DFT results

With LDA, we obtain for Ta2W3Nb2 [R-3m] a calculated bandgap of 0.00 eV.
With r2SCAN+rVV10, we obtain for MnHg3Se4 [P-43m] (-0.5% biaxial strain in the (111) plane) a calculated bandgap of 0.00 eV.
Calculations on Ti2BaO5 [C2/m] (at 12 GPa) with HSE yield a calculated bandgap of 3.32 eV. When Ti2BaO5 (C2) is measured, the optical gap is 3.4 eV (roughly, at an unstated temperature, from the optical absorption edge, on a single crystal).
With r2SCAN+rVV10, we obtain for Cu3Rh5 [Cmmm] a calculated bandgap of 0.00 eV.
Calculations on 3R-GaSe (at 4.5 GPa) with vdW-DF3-opt1 yield a calculated bandgap of 0.54 eV. When GaSe (R3m) at ambient pressure is measured, the band gap is 2.0 eV.
Calculations on La2MgTe4 [R-3m] with evGW0@PBEsol yield a calculated bandgap of 2.03 eV.
Calculations on B2 AlRh with GGA-PBEsol yield a calculated bandgap of 0.00 eV.
With GGA-PBEsol, we obtain for Ni6Rh3V2Ta [C2/m] (+1.5% biaxial strain in the (100) plane) a calculated bandgap of 0.00 eV.